DFT results

ScNbO4 in P-4m2 by revPBE => average volume per atom 11 Å3/atom
pyrargyrite Ag3SbS3, pressure: 2 GPa by PBE => average volume per atom 22 Å3/atom; vs observed: Ag3SbS3 (R3c) at ambient pressure: volume = 21.94 Å³/atom (diffraction)
Al2AsSb in R3m by LDA => average volume per atom 25 Å3/atom
W2TiVO8 in Immm, under biaxial strain of +2.4% in the (001) plane by PET-OMat-S (machine-learned potential) (remark: not the ground state; doubtful: it relaxed to a cell whose proportions differ from the given one's by over 8%) => average volume per atom 12 Å3/atom
Cs2Ag2SiGeO6 in C2 by PBEsol => average volume per atom 18 Å3/atom
Pt3PdZn4 in Pmm2, +2.25% biaxial strain in the (001) plane by PBEsol => average volume per atom 14 Å3/atom
Ba3ZrTi2Se9 in P4mm, -2.4% biaxial strain in the (100) plane by SevenNet-0 (machine-learned potential) => average volume per atom 27 Å3/atom
Hf3ZrO8 in P-4m2, under biaxial strain of -1% in the (100) plane by PET-MAD-S 1.6 (machine-learned potential) => average volume per atom 11 Å3/atom
TiSi2GeO8 in P-1, pressure: 12 GPa by r2SCAN => average volume per atom 8 Å3/atom
Ta3VSe10 in Amm2 by PBE+U => average volume per atom 33 Å3/atom
Ta2AsP in Imm2, +0.5% uniaxial strain along [010] by PBE => average volume per atom 17 Å3/atom
Sr2AlTaO6 in P4/mmm by MACE-MPA-0 (machine-learned potential) => average volume per atom 12 Å3/atom
LiBiTi2O6 in R3 by PET-OMAD-S (machine-learned potential) => average volume per atom 11 Å3/atom
hexagonal InN, under biaxial strain of +2% in the (0001) plane by PBE+D3 => average volume per atom 17 Å3/atom; vs observed: unstrained InN (P63mc): volume = 15.39 Å³/atom (diffraction)
Ba2CrMnO6 in P-3m1, under biaxial strain of +1% in the (0001) plane by PET-OMat-S (machine-learned potential) => average volume per atom 15 Å3/atom
In2GaAlN4 in I-42m by PET-OMAD-S (machine-learned potential) => average volume per atom 13 Å3/atom
Zn3InAlO6 in R3m, uniaxially strained by +0.75% along [11-20] by PBE => average volume per atom 12 Å3/atom
Ca2LaSiP in P4mm by LAK => average volume per atom 33 Å3/atom
Ti3PtSi4 in Pm, uniaxially strained by -1.5% along [001] by r2SCAN => average volume per atom 15 Å3/atom
Mo3Ru3Co in R3m, under biaxial strain of +3% in the (0001) plane by PBEsol => average volume per atom 14 Å3/atom
SrNbO3 in Imma by SevenNet-l3i5 (machine-learned potential) => average volume per atom 14 Å3/atom; vs observed: SrNbO3 (Pnma): volume = 13.07 Å³/atom (diffraction)
BaGeF6 in R-3m, under biaxial strain of +2.4% in the (0001) plane by PBE => average volume per atom 15 Å3/atom; vs observed: unstrained BaGeF6 (R-3m): volume = 13.63 Å³/atom (diffraction)
NiCuAl2 in P4/mmm, uniaxially strained by +2% along [001] by r2SCAN => average volume per atom 12 Å3/atom
SnSi2Ge3 in P3m1, under biaxial strain of +2% in the (0001) plane by PET-OMAD-S (machine-learned potential) => average volume per atom 24 Å3/atom